Simulation summary

AgO4I (I-42m) by LDA => V/N 14.2 Å^3/atom [experiment: AgO4I (I41/a): volume 14.51 Å³/atom (diffraction)]
BAl3N4 (Pm) by PET-MAD-S 1.6 (machine-learned potential) => V/N 9.2 Å^3/atom
TaNbO4 (Cmmm), at 3 GPa by PBEsol => V/N 11.5 Å^3/atom
cubic LaAlO3 (Pm-3m) by r2SCAN => V/N 10.8 Å^3/atom [experiment: volume 11.11 Å³/atom (diffraction)]
In5Cl9 (R-3c), -1.2% biaxial strain in the (0001) plane by PET-OMAD-S (machine-learned potential) => V/N 26.5 Å^3/atom [experiment: unstrained In5Cl9 (R-3c): volume 28.01 Å³/atom (diffraction)]
ZrTiNb4N6 (C2), -0.8% biaxial strain in the (001) plane by r2SCAN => V/N 10.7 Å^3/atom
NiPt (R-3m) by PBE => V/N 13.6 Å^3/atom
AgPb (Pm-3m) by vdW-DF-C09 => V/N 23.1 Å^3/atom
Cd2STe (P3m1), P3m1 ordered phase, 12% dissimilar pairs by PBE+D3(BJ) => V/N 29.2 Å^3/atom
WSnSe2Te2 (P3m1) by rVV10 => V/N 27.1 Å^3/atom
Sc2CrN2O2 (P-6m2) by PBEsol => V/N 10.9 Å^3/atom
Mo2SbS2 (P21/m) by CHGNet 0.3.0 (machine-learned potential) => V/N 19.3 Å^3/atom [experiment: volume 18.68 Å³/atom (diffraction)]
BN (Fmm2) by rVV10 => V/N 9.1 Å^3/atom [experiment: BN (F-43m): volume 5.91 Å³/atom (diffraction)]
TiTaWCo9 (P3m1), +1.2% uniaxial strain along [0001] by EAM (force field) => V/N 12.5 Å^3/atom
NbWMo2S8 (P3m1), biaxial ε_∥ = +1.5%, (0001) plane by PBE+D3(BJ) => V/N 18.1 Å^3/atom
bismuth iron oxide (BiFeO3) (C2/m) by PBEsol (remark: not the ground state) => V/N 11.4 Å^3/atom [experiment: BiFeO3 (R3c): volume 12.48 Å³/atom (diffraction)]
BaMgBiCl (P4/nmm) by MACE-MPA-0 (machine-learned potential) => V/N 37.1 Å^3/atom
InGa5N6 (Cm), -1.5% biaxial strain in the (001) plane by SevenNet-l3i5 (machine-learned potential) => V/N 12.2 Å^3/atom
Ga3AlAs4 (P3m1) by LDA => V/N 22.2 Å^3/atom
Ge2NBr (Pmn21) by LDA => V/N 17.9 Å^3/atom
cesium hexafluorotitanate(IV) (Cs2TiF6) (P-3m1), -2.4% uniaxial strain parallel to [1-100] by PBEsol => V/N 18.0 Å^3/atom [experiment: unstrained Cs2TiF6 (P-3m1): volume 18.59 Å³/atom (295 K, diffraction)]
K2HgSnCl6 (P4/mmm) by PBE => V/N 32.3 Å^3/atom
BaAg2SnS4 (I222), biaxial ε_∥ = +0.5%, (001) plane by PBEsol => V/N 24.3 Å^3/atom [experiment: unstrained BaAg2SnS4 (I222): volume 24.78 Å³/atom (diffraction)]
high-temperature clinoenstatite (magnesium metasilicate) (C2/c), +2% uniaxial strain parallel to [010] by PBEsol => V/N 10.9 Å^3/atom [experiment: unstrained MgSiO3 (Pbca): volume 10.40 Å³/atom (diffraction)]
grattarolaite (Fe3PO7) (R3m) by PET-OMat-S (machine-learned potential) (remark: not the ground state) => V/N 12.1 Å^3/atom [experiment: volume 11.54 Å³/atom (diffraction)]
BaNiSTe (Pmm2), at 2 gigapascals by PBEsol => V/N 23.8 Å^3/atom
hcp iridium (P63/mmc), biaxial ε_∥ = -2%, (0001) plane by SevenNet-0 (machine-learned potential) => V/N 14.3 Å^3/atom [experiment: unstrained Ir (Fm-3m): volume 14.15 Å³/atom (diffraction)]
RuNiAl2 (P4/mmm) by vdW-DF-cx => V/N 12.7 Å^3/atom
WMoO6 (P4/nmm) by PET-MAD-S 1.6 (machine-learned potential) => V/N 14.1 Å^3/atom
MoCo2B4 (Immm), -3% biaxial strain in the (010) plane by PBEsol => V/N 7.7 Å^3/atom [experiment: unstrained MoCo2B4 (Immm): volume 8.34 Å³/atom (diffraction)]
hexagonal nickel monotelluride, -1% uniaxial strain parallel to [0001] by PET-OMat-S (machine-learned potential) => V/N 18.3 Å^3/atom [experiment: unstrained NiTe (P63/mmc): volume 18.15 Å³/atom (diffraction)]
beta-trisilicon tetranitride, biaxial ε_∥ = +2%, (11-20) plane by GFN1-xTB (tight binding) => V/N 11.6 Å^3/atom [experiment: unstrained Si3N4 (P63/m): volume 10.39 Å³/atom (150 K, diffraction)]